Calculations on CoGa$_8$Hf$_2$ (space group P4/mmm, tetragonal) with BEEF-vdW yield a ΔH$_f$ of -0.31 eV atom⁻¹.
Calculations on Sr2BiGaO6 (space group P21/c) with r2SCAN meta-GGA yield a ΔH$_f$ of -2.19 eV atom⁻¹.
With r2SCAN meta-GGA, we obtain for ScRu2 (space group P63/mmc) a ΔH$_f$ of -0.40 eV atom⁻¹.
Measurements on FeS2 (Pnnm) find a formation enthalpy of -169.4 kJ/mol (marcasite, 298 K). Calculations on marcasite FeS$_2$ (space group Pnnm, orthorhombic) with r2SCAN meta-GGA yield a ΔH$_f$ of -0.52 eV atom⁻¹.
Calculations on HgO$_7$U$_2$ (space group R$\bar{3}$m, rhombohedral) with r2SCAN+rVV10 yield a ΔH$_f$ of -2.66 eV atom⁻¹.
Calculations on AcIr (space group Pm$\bar{3}$m, cubic) with DFT (PBE) yield a ΔH$_f$ of -0.40 eV atom⁻¹.
With r2SCAN meta-GGA, we obtain for AgCl$_3$Mg (space group R$\bar{3}$, rhombohedral) a ΔH$_f$ of -1.54 eV atom⁻¹.
With DFT (PBE), we obtain for La2Fe (space group P42/mnm) a ΔH$_f$ of 0.14 eV atom⁻¹.
Calculations on H$_2$Pd$_2$Pr (space group P6/mmm, hexagonal) with r2SCAN meta-GGA yield a ΔH$_f$ of -0.57 eV atom⁻¹.
Calculations on Co$_4$Ge$_3$Zn$_3$ (space group I4/mmm, tetragonal) with r2SCAN meta-GGA yield a ΔH$_f$ of -0.04 eV atom⁻¹.
With r2SCAN meta-GGA, we obtain for BaO$_6$Ta$_2$ (space group Amm2, orthorhombic) a ΔH$_f$ of -3.26 eV atom⁻¹.
With r2SCAN+rVV10, we obtain for I$_3$SnTl (space group Pnma, orthorhombic) a ΔH$_f$ of -0.61 eV atom⁻¹.
With r2SCAN meta-GGA, we obtain for Ca3SiO4I2 (space group P-1) a ΔH$_f$ of -2.85 eV atom⁻¹.
Calculations on ZrTiC2 (space group R-3m) with r2SCAN meta-GGA yield a ΔH$_f$ of -0.93 eV atom⁻¹.
Calculations on zircon-type O$_4$ScV with r2SCAN+rVV10 yield a ΔH$_f$ of -3.18 eV atom⁻¹.
Calculations on SrZrN2 (space group R-3m) with r2SCAN meta-GGA yield a ΔH$_f$ of -1.56 eV atom⁻¹.
With r2SCAN meta-GGA, we obtain for B$_4$Ir$_4$La (space group P4$_2$/nmc, tetragonal) (non-spin-polarized) a ΔH$_f$ of -0.51 eV atom⁻¹.
With r2SCAN meta-GGA, we obtain for LaSb$_2$Sn (space group P4/nmm, tetragonal) a ΔH$_f$ of -0.64 eV atom⁻¹.
Calculations on elpasolite Cs$_2$F$_6$InK (space group Fm$\bar{3}$m, cubic) with r2SCAN meta-GGA yield a ΔH$_f$ of -3.02 eV atom⁻¹.
With r2SCAN meta-GGA, we obtain for Th3RhIr2Sn3 (space group P-62m) a ΔH$_f$ of -0.98 eV atom⁻¹.
Calculations on AuPdSn$_2$ (space group Pmma, orthorhombic) with r2SCAN meta-GGA yield a ΔH$_f$ of -0.31 eV atom⁻¹.
Experiment gives MgCl2 (R-3m) a formation enthalpy of -641.3 kJ/mol (hexagonal, 298 K). Calculations on MgCl2 (space group R-3m) with HSE06+D3 yield a ΔH$_f$ of -2.13 eV atom⁻¹.
Calculations on NdPtSi (space group I4$_1$md, tetragonal) with r2SCAN meta-GGA yield a ΔH$_f$ of -1.24 eV atom⁻¹.
Measurements on AlOs (Pm-3m) find a formation enthalpy of -77 kJ/mol (powder, direct synthesis calorimetry). With DFT (PBE), we obtain for CsCl-type AlOs a ΔH$_f$ of -0.37 eV atom⁻¹.